hexagonal PbTi2 [P63/mmc, #194]
functional: DFT (r2SCAN)
remark: without LO-TO splitting
highest Γ-point phonon frequency: 262 cm⁻¹

rock salt ZrN [Fm-3m, #225]
functional: hybrid DFT (HSE06)
D(E) averaged from about 0.4 eV below to about 0.4 eV above E_F: 0.267 states/eV per atom

monoclinic AlInRb2S4 [P2/m, #10]
functional: DFT (r2SCAN)
cell volume per atom: 23.6 Å3/atom

2H-Au, uniaxially strained by -1% along [11-20]
functional: DFT (LDA)
theoretical band-gap energy: 0.00 eV
experimental value: unstrained Au (phase not stated): band gap 0 eV (a metal, no gap)

RbCdP [P4/nmm]
functional: TM
cell volume per atom: 26.7 Å3/atom

cubic InZr7 [Fm-3m, #225]
functional: WC
remark: doubtful: it includes the strain energy of another functional's geometry
E_form: -0.07 eV atom⁻¹

tetragonal In2AuPd [P4/mmm, #123], at a pressure of 10 GPa
functional: DFT (r2SCAN)
D(E) averaged from about 0.2 eV below to about 0.2 eV above E_F: 0.239 states/eV per atom
average Fermi velocity: 11.63 10⁵ m/s

FeB-type TiSi [Pnma], -0.5% biaxial strain in the (001) plane
functional: DFT-PBEsol
cell volume per atom: 14.4 Å3/atom

tetragonal MnCuGdGe2 [I-4m2, #119]
functional: HISS
wavenumber of the lowest-lying optical phonon at the Brillouin zone centre (negative if imaginary): 89.09 cm⁻¹

tetragonal LaAsO4 [I41/amd, #141]
functional: MS0
E_form: -2.58 eV atom⁻¹
experimental value: LaAsO4 (P21/c): formation enthalpy -1556.9 kJ/mol (298 K)

tetragonal ZrZnCu2Se4 [I-4, #82]
functional: DFT-PBEsol
cell volume per atom: 22.5 Å3/atom

rhombohedral YLiSeTe [R3m, #160]
functional: DFT (LDA)
E_form: -1.59 eV atom⁻¹

cubic Mg6GeO8 [Fm-3m, #225], under biaxial strain of -3% in the (001) plane
functional: HSE06+BSE
n_BSE(589 nm): 1.810

Tl4H4TeSe3 [P1]
functional: SevenNet-l3i5+D3(BJ) (machine-learned potential)
remark: doubtful
E_form: -0.08 eV atom⁻¹

CdZn2Se3 [Imm2], at 1 GPa
functional: Stillinger-Weber (force field)
cell volume per atom: 23.9 Å3/atom

monoclinic AuBaSi2P3 [P21/m, #11]
functional: HSEsol
theoretical E_g^dir: 1.950 eV

hexagonal LuSeH [P-6m2, #187]
functional: r2SCAN+D4
cell volume per atom: 15.3 Å3/atom

Co3PtN [Pm-3m]
functional: BEEF-vdW
remark: without LO-TO splitting
highest Γ-point phonon frequency: 541 cm⁻¹

rhombohedral AgCsBr2 [R-3m, #166]
functional: AFQMC
cohesive energy: 2.814 eV atom⁻¹

rhombohedral Sb2GaP3 [R3, #146], at the lattice parameters of In2GaP3
functional: PET-OMat-S (machine-learned potential)
remark: without LO-TO splitting
highest Γ-point phonon frequency: 359 cm⁻¹

scheelite-type LuVO4 [I41/a], at 10 GPa
functional: DFT-PBEsol
cell volume per atom: 10.6 Å3/atom
experimental value: LuVO4 (I41/amd) at ambient pressure: volume 12.80 Å³/atom (298 K, diffraction)

triclinic InLiNa2Br2Cl4 [P1, #1]
functional: vdW-DF-cx
remark: doubtful: it includes the strain energy of another functional's geometry
mixing energy relative to Na2LiInBr6 and Na2LiInCl6 in the R3 structure: -0.004 meV atom⁻¹

InGa2PSb2 [P3m1], at 2 GPa
functional: r2SCAN+SOC
cell volume per atom: 27.0 Å3/atom

rhombohedral TiPbLa2O6 [R-3, #148]
functional: DFT-PBEsol
incompressibility: 103 GPa